DFT results

Crystal	Symmetry	Method	Volume [Å³ per atom]	experiment
RbLiSe2O7	P-1	r²SCAN	15	-
β′-As2Te3	-	r²SCAN+rVV10	29	As2Te3 (C2/m): volume 28.35 Å³/atom (300 K, diffraction)
Ba8HfSn7O24	I4/mmm	r²SCAN	14	-
K3AlSe3	P21/c	r²SCAN+rVV10	30	-
calcite-type FeBO3	-	r²SCAN+U+rVV10	9	volume 8.95 Å³/atom (diffraction)
Dion–Jacobson RbLaTa2O7	-	HSE06	15	-
MgIn2N2	R-3m	r²SCAN+rVV10	14	-
Ba4PdTaO8	Cmmm	r²SCAN	16	-